First-principles data

compound & symmetry & case & method & calculated smallest direct gap [eV] & experimental value \\
\hline
ordered Hf0.4Zr0.6O2 & I4/mmm & -0.5% equibiaxial strain in (001) & PBE & 3.541 & - \\
PbZnSSe & P3m1 & fixed PbCdSSe cell & HSEsol & 2.354 & - \\
MoSSe & P-3m1 & -3% equibiaxial strain in (0001) & GLLB-SC & 2.018 & - \\
K2SeBr6 (potassium hexabromoselenate(IV)) & Fm-3m & - & HSE06@PBE & 2.738 & - \\
lithium niobium sulfide (Li3NbS4) & P-43m & - & optB88-vdW & 2.982 & - \\
rocksalt zinc monoxide & - & - & RPBE & 2.481 & ZnO (P63mc): band gap 3.3 eV (298 K) \\
h-boron nitride & - & +2% equibiaxial strain in (0001) & LDA & 3.281 & BN (hexagonal layered, P63/mmc): smallest direct gap 6.36 eV (film, 300 K, photocurrent excitation spectroscopy) \\
titanium(IV) oxide-II & Pbcn & +1% [001] uniaxial strain & GW (G0W0 from PBE) & 4.137 & unstrained TiO2 (anatase, I41/amd): smallest direct gap 3.5 eV \\
calcium zinc oxide (CaZnO2) & P3m1 & under biaxial strain of -4.5% in the (11-20) plane, other dimensions fixed & HSE06 & 3.494 & - \\
orthorhombic ZnGeN2 & Pna21 & - & B3LYP & 3.371 & band gap 3.2 eV \\
AgI & Fm-3m & - & PBE & 2.360 & AgI (P63mc): band gap 2.8 eV \\
ZrSSe & P3m1 & - & GW (G0W0 from PBE) & 2.077 & - \\